With PBEsol, we obtain for a (112̄0)-oriented surface of hafnium indium nitride Hf₂InN [R3m] (9.6 Å thin film) a computed band gap of 0.00 eV.

With HSE06, we obtain for a (010)-oriented surface of zirconium molybdenum boride ZrMo₂B₄ [Immm] (8.2 Å thin film) a computed band gap of 0.00 eV.

Calculations on Sn₄GeS₅Se₅ [Cm] with rVV10 yield a computed band gap of 0.30 eV.

With PBEsol+U, we obtain for a (100)-oriented surface of cesium uranium oxide Cs₂UO₄ [I4/mmm] (8.7 Å thin film) a computed band gap of 2.16 eV.

Calculations on AgCd2GaO4 [I-42m] with MS-B86bl yield a computed band gap of 0.00 eV.

Calculations on a (010)-oriented surface of indium titanium fluoride In₂TiF₆ [C2/m] (7.5 Å thin film) with r2SCAN yield a computed band gap of 2.24 eV.

Calculations on a (101̄0)-oriented surface of Ti-Mo-Al compound Ti₃MoAl₂ [P3̄m1] (3.9 Å thin film) with HSE06 yield a computed band gap of 0.00 eV.

Calculations on the La-Fe-Cu-Al compound LaFeCuAl₅ [C2] with MGGAC yield a computed band gap of 0.00 eV.

Calculations on stillwellite-type PbBPO₅ with RS-DDH yield a computed band gap of 7.00 eV.

With r²SCAN0, we obtain for Al₄CS₄ [Cmc2₁] a computed band gap of 4.55 eV.

With HSEsol, we obtain for BiSb5SeTe8 [Cm] a computed band gap of 0.52 eV.

In the lab, In0.6Al0.4P (alloy, P63mc) shows a band gap of 2.23 eV (nanostructure, 300 K, photoluminescence). Calculations on a (010)-oriented surface of ordered In₀.₆Al₀.₄P [C2/m] (7.5 Å thin film) with HSE12+SOC yield a computed band gap of 0.00 eV.

In the lab, bulk ZnSe (zincblende, F-43m) shows a band gap of 2.67 eV. With mBEEF, we obtain for a (010)-oriented surface of zinc selenide ZnSe [Pmmn] (12.3 Å thin film) a computed band gap of 2.19 eV.

With MGGAC, we obtain for a (010)-oriented surface of rubidium selenide Rb₂Se₅ [C2/m] (21.2 Å thin film) a computed band gap of 1.45 eV.

Calculations on Y₅Sc₃As₇P [R3m] with HSE06 yield a computed band gap of 0.00 eV.

With LDA, we obtain for a two-dimensional structure of Hf₄ZrSe₈Te₂ [Cm] (thickness of 2 layers) a computed band gap of 0.00 eV.

Calculations on a (100)-oriented surface of ordered Sn₀.₅Ge₀.₅O₂ [I4₁md] (9.8 Å thin film) with HSE06 yield a computed band gap of 2.53 eV.

With HSE06, we obtain for a (010)-oriented surface of iridium palladium silicide IrPdSi₂ [Pmc2₁] (12.1 Å thin film) a computed band gap of 0.00 eV.

Calculations on a two-dimensional structure of HfZrS₂Se₂ [P2₁/m] (thickness of 4 layers) with r²SCAN+D3(BJ) (remark: doubtful: the k-points may have missed a band edge, or a crossing of bands) yield a computed band gap of 1.00 eV.

Calculations on the (110) surface of AgCu [P4/mmm] (8.2 Å film) with mBEEF yield a computed band gap of 0.00 eV.

Calculations on K₂AsOF₅ [I4mm] with DSH yield a computed band gap of 9.34 eV.

With HSE06, we obtain for the (001) surface of Nb4InTe4Se4 [F-43m] (5.5 Å film) a computed band gap of 0.00 eV.

When ZrS2 (1T, P-3m1) is measured, the band gap is 1.68 eV. With HSE06+D3(BJ), we obtain for ZrS2 [Cmc21] a computed band gap of 1.77 eV.

Calculations on a (110)-oriented surface of hafnium vanadium oxide HfV₂O₆ [C2/m] (12.9 Å thin film) with HSE06 yield a computed band gap of 2.81 eV.

With HSE06, we obtain for a (001)-oriented surface of Ir-Al compound Ir₅Al₆ [Immm] (6.3 Å thin film) a computed band gap of 0.00 eV.

Calculations on SiTe₂ [Ibam] with r²SCAN0 yield a computed band gap of 1.60 eV.

With BEEF-vdW, we obtain for a (010)-oriented surface of La₆NO₅ [C2/m] (5.4 Å thin film) a computed band gap of 0.00 eV.

With BEEF-vdW, we obtain for a (100)-oriented surface of Ni₆SnTeSe [I4mm] (7.4 Å thin film) a computed band gap of 0.00 eV.

As measured, bulk Ti3Al (P63/mmc) has a band gap of 0 eV (metallic, no gap). With PBEsol, we obtain for the (10-11) surface of Ti3Al [P63/mmc] (13.5 Å film) a computed band gap of 0.00 eV.

With PBEsol+DMFT, we obtain for the cobalt lead silicide Co₁₁Pb₄Si [Pm3̄m] a computed band gap of 0.00 eV.

Calculations on BaSbAsP [Cm] with r²SCAN0 yield a computed band gap of 1.51 eV.

With HSE06, we obtain for ordered CdSe₀.₅Te₀.₅ [Cm] a computed band gap of 1.05 eV.